DFT results

[r2SCAN] strontium tin zirconium oxide (Sr₂SnZrO₆) (P4/mmm): heat of formation = -3.0 eV/atom
[r2SCAN+rVV10] indium sesquioxide (R3̄): theoretical direct band gap = 1.821 eV [measured: In2O3 (Ia-3): band gap 2.95 eV (ceramic, diffuse reflectance)]